First-principles data

monoclinic MoW3Se4Te4 (Pm) was studied in PBE+D3(BJ), where its average volume per atom equals 22.1 A^3/atom.
rhombohedral PbSnSi6 (R3m) was studied in MACE-MPA-0 (machine-learned potential), where its average volume per atom equals 24.3 A^3/atom.
Within PET-OMAD-S+D3(BJ) (machine-learned potential), tetragonal SbOBr (P4/nmm) is found to have an average volume per atom of 18.5 A^3/atom.
zinc-blende GaP (F-43m) was studied in PBEsol, where its average volume per atom equals 20.6 A^3/atom. Experiment gives it a volume of 20.24 Å³/atom (diffraction).